Calculated properties

Mn3O4 (I41/amd) by MS2 => elastic stiffness constant C33 161 GPa, elastic stiffness constant C44 45.0 GPa, elastic stiffness constant C66 24.9 GPa
rock-salt cesium fluoride (Fm-3m) by r²SCAN0 => elastic stiffness constant C33 52.8 GPa, elastic stiffness constant C44 7.4 GPa, elastic stiffness constant C66 7.4 GPa [experiment: C44 = 8 GPa (rocksalt, 298 K, room-temperature data)]
AlN (aluminum nitride) by DFT (r2SCAN) => elastic stiffness constant C33 384 GPa, elastic stiffness constant C44 123 GPa, elastic stiffness constant C66 135 GPa [experiment: C33 = 388.5 GPa (single crystal, 300 K), C44 = 118 GPa (hexagonal, single crystal, 298 K), C66 = 131 GPa (single crystal, ultrasonic pulse-echo)]
rock-salt YS (Fm-3m) by r²SCANh => elastic stiffness constant C33 244 GPa, elastic stiffness constant C44 25.2 GPa, elastic stiffness constant C66 25.2 GPa [experiment: C44 = 30 GPa]